{"compound": "Cs2NiBi2", "space_group": "Cmcm", "method": "DFT-PBE", "max. atomic spin moment m_s [μ_B]": 0.000}
{"compound": "CdMnS2 (cadmium manganese sulfide)", "space_group": "P3m1", "system": "using the CdMnSe2 cell parameters", "method": "DFT-PBE", "max. atomic spin moment m_s [μ_B]": 4.410}
{"compound": "CsNiCl3", "space_group": "P63/mmc", "method": "HSEsol", "max. atomic spin moment m_s [μ_B]": 1.612, "measured": "ordered moment 1.05 μB (for Ni, extrapolated to 0 K)"}
{"compound": "CaNi2Cr2O8 (calcium nickel chromium oxide)", "space_group": "P1", "method": "PBE+U", "max. atomic spin moment m_s [μ_B]": 1.780}
{"compound": "Y2TiAlO6 (yttrium titanium aluminum oxide)", "space_group": "P4/mmm", "method": "HSEsol", "max. atomic spin moment m_s [μ_B]": 0.637}
{"compound": "lutetium cobaltite perovskite", "method": "PBE+U", "max. atomic spin moment m_s [μ_B]": 0.000}
{"compound": "RbInVO4", "space_group": "Imm2", "method": "DFT-r2SCAN", "max. atomic spin moment m_s [μ_B]": 0.880}
{"compound": "Ni2Ga4O9", "space_group": "Pbam", "method": "DFT-r2SCAN", "max. atomic spin moment m_s [μ_B]": 1.350}
{"compound": "TaW2ReSe8", "space_group": "Pmm2", "system": "-1.6% uniaxial strain along [001]", "method": "DFT-PBE", "remark": "doubtful", "max. atomic spin moment m_s [μ_B]": 0.000}
{"compound": "MoVS2Se2", "space_group": "P3m1", "method": "DFT (LDA)", "max. atomic spin moment m_s [μ_B]": 0.577}
{"compound": "thortveitite-type manganese pyrophosphate", "method": "DFT-PBE", "max. atomic spin moment m_s [μ_B]": 4.509}
{"compound": "MnHfF6", "space_group": "Fm-3m", "method": "DFT-PBEsol", "max. atomic spin moment m_s [μ_B]": 4.483}
{"compound": "LiVF4 (lithium vanadium fluoride)", "space_group": "I41md", "method": "revPBE", "max. atomic spin moment m_s [μ_B]": 1.838}
{"compound": "CaMn2As2", "space_group": "P-3m1", "system": "+1% biaxial strain in the (0001) plane", "method": "DFT-PBEsol", "max. atomic spin moment m_s [μ_B]": 3.542}
{"compound": "TaRuO4 (tantalum ruthenium oxide)", "space_group": "P21/c", "system": "+3.6% uniaxial deformation along [001]", "method": "DFT-PBEsol", "max. atomic spin moment m_s [μ_B]": 0.318, "strain energy E_s [meV per atom]": 10.45, "uniaxial stress (tension positive) [GPa]": 9.423}
{"compound": "lutetium chromite", "space_group": "Pnma", "method": "DFT-r2SCAN", "remark": "not the ground state", "max. atomic spin moment m_s [μ_B]": 2.380, "measured": "ordered moment 2.5 μB (orthorhombic perovskite, for Cr, neutron diffraction)"}
{"compound": "cobalt(II) iodide", "space_group": "C2/m", "method": "DFT-HSE06", "remark": "doubtful: the cell's symmetry or starting geometry may have kept it from a lower structure", "max. atomic spin moment m_s [μ_B]": 2.586}
{"compound": "NaFeCrO4 (sodium iron chromium oxide)", "space_group": "P4322", "method": "PBE+U", "max. atomic spin moment m_s [μ_B]": 4.210}
{"compound": "Ta2NiP2", "space_group": "P63/mmc", "method": "DFT-PBE", "max. atomic spin moment m_s [μ_B]": 0.000}
{"compound": "Li5VF8", "space_group": "Cmmm", "method": "PBE+U", "max. atomic spin moment m_s [μ_B]": 1.900}
{"compound": "BiVS4", "space_group": "P2/m", "system": "+1% biaxial strain in the (100) plane", "method": "DFT (LDA)", "remark": "doubtful", "max. atomic spin moment m_s [μ_B]": 0.001}
{"compound": "Li2NiOF2", "space_group": "P4/nmm", "method": "PBE+U", "max. atomic spin moment m_s [μ_B]": 1.750}
{"compound": "TiCr2Ge6 (titanium chromium germanide)", "space_group": "C222", "system": "(001) in-plane biaxial strain of -4.5%", "method": "DFT-PBE", "max. atomic spin moment m_s [μ_B]": 0.952, "strain energy E_s [meV per atom]": 59.85, "average of the two in-plane principal stresses (tension taken as positive) [GPa]": -15.63}
{"compound": "lanthanum ferrite", "space_group": "Pm-3m", "method": "PBE+U", "max. atomic spin moment m_s [μ_B]": 4.356, "measured": "LaFeO3 (Pnma): ordered moment 4.6 μB (for Fe)"}
{"compound": "Sr2RuSnO6 (strontium ruthenium tin oxide)", "space_group": "I4/m", "method": "LAK", "max. atomic spin moment m_s [μ_B]": 1.505}
{"compound": "Li2Cr3SeO8", "space_group": "R-3m", "method": "DFT-PBEsol", "max. atomic spin moment m_s [μ_B]": 2.629}
{"compound": "Suzuki phase Na6MnCl8", "system": "-1.5% uniaxial deformation along [110]", "method": "DFT-PBEsol", "max. atomic spin moment m_s [μ_B]": 4.335, "strain energy E_s [meV per atom]": 0.510, "uniaxial stress (tension positive) [GPa]": -0.475}
{"compound": "Rb2LiMoF6 (rubidium lithium molybdenum fluoride)", "space_group": "Fm-3m", "method": "DFT-r2SCAN", "max. atomic spin moment m_s [μ_B]": 2.497}
{"compound": "K2VOF5", "space_group": "C2/c", "method": "PBE+U", "max. atomic spin moment m_s [μ_B]": 0.000}
{"compound": "La2FeAlO6 (lanthanum iron aluminum oxide)", "space_group": "P4/mmm", "system": "P = 4 GPa", "method": "DFT-PBEsol", "remark": "doubtful", "max. atomic spin moment m_s [μ_B]": 2.155}
{"compound": "Li6PdV2F18 (lithium palladium vanadium fluoride)", "space_group": "C2", "method": "PBE+U", "max. atomic spin moment m_s [μ_B]": 0.980}
{"compound": "Ti2CoSi", "space_group": "F-43m", "method": "DFT-PBE", "max. atomic spin moment m_s [μ_B]": 1.161}